r2SCAN meta-GGA run on MnFe₄Co₂Al (#51) finished: formation energy = -0.2 eV per atom
r2SCAN+rVV10 run on Ga₄GeSiTe₄ (#156) finished: formation energy = -0.3 eV per atom
r2SCAN+rVV10 run on LiSbSeS (#9) finished: formation energy = -0.7 eV per atom
r2SCAN meta-GGA run on Al₃VO₆ (#33) finished: formation energy = -3.1 eV per atom
r2SCAN meta-GGA run on AgF₃ (#15) finished: formation energy = -1.2 eV per atom
r2SCAN meta-GGA run on LiYCo12Ni8AlB6 (F-43m) finished: formation energy = -0.2 eV per atom
r2SCAN meta-GGA run on Zr₂C (#164) finished: formation energy = -0.7 eV per atom
HSE06 hybrid DFT run on MnTi₃O₈ (#115) finished: formation energy = -2.8 eV per atom
r2SCAN+rVV10 run on SbAs₂I₉ (#143) finished: formation energy = -0.2 eV per atom
r2SCAN meta-GGA run on BaCa₂Os₄Si₄ (#107) finished: formation energy = -0.5 eV per atom
r2SCAN meta-GGA run on Pm₂Ti₂O₇ (#4) finished: formation energy = -3.6 eV per atom
r2SCAN meta-GGA run on Zr₄N₂H (#12) finished: formation energy = -1.3 eV per atom
r2SCAN meta-GGA run on MoB₂ (#194) finished: formation energy = -0.3 eV per atom; vs expt.: MoB2 (hexagonal, P6/mmm): formation enthalpy = -96.2 kJ/mol (298 K)
r2SCAN meta-GGA run on GaO (#12), without spin polarization finished: formation energy = -1.5 eV per atom
r2SCAN meta-GGA run on Y2C (P-3m1) finished: formation energy = -0.4 eV per atom
r2SCAN meta-GGA run on β-HgB₄O₇ finished: formation energy = -2.2 eV per atom
r2SCAN meta-GGA run on Re₂₃OsAl₂₄Si₂₄ (#38) finished: formation energy = -0.5 eV per atom
r2SCAN meta-GGA run on Na2TlVO4 (I-42m) finished: formation energy = -2.1 eV per atom
r2SCAN meta-GGA run on Co₂PtGe₄As₂ (#14) finished: formation energy = -0.2 eV per atom
HSE06 hybrid DFT run on TmCuW₂O₈ (#13) finished: formation energy = -2.3 eV per atom
r2SCAN meta-GGA run on Sc₄Zr₃MoN₈ (#166) finished: formation energy = -1.9 eV per atom
r2SCAN meta-GGA run on RuIr2Sn7 (I4/mmm) finished: formation energy = -0.2 eV per atom
r2SCAN+D4 run on 1T-CrTe2 (P-3m1) finished: formation energy = -0.4 eV per atom
r2SCAN meta-GGA run on MgTi₂B₆ (#191) finished: formation energy = -0.8 eV per atom
r2SCAN+U run on La₈Ni₃CoO₁₆ (#10) finished: formation energy = -3.0 eV per atom
r2SCAN meta-GGA run on LuO(OH) (Amm2) finished: formation energy = -2.7 eV per atom
HSE06+D3 run on HfCl₂ (#194) finished: formation energy = -1.8 eV per atom
r2SCAN+rVV10 run on NdCoSi (#129) finished: formation energy = -0.7 eV per atom
DFT (PBEsol) run on L12 HfAl₃ (#221) finished: formation energy = -0.4 eV per atom; vs expt.: HfAl3 (I4/mmm): formation enthalpy = -148 kJ/mol, or -0.3835 eV/atom (powder, 300 K, high-temperature direct drop calorimetry)
r2SCAN meta-GGA run on La2OS (R-3m) finished: formation energy = -2.7 eV per atom
r2SCAN meta-GGA run on BaMg₅Ge₃ (#62) finished: formation energy = -0.5 eV per atom
r2SCAN meta-GGA run on Zr₃₆Au₁₇C₁₈S (#187) finished: formation energy = -0.8 eV per atom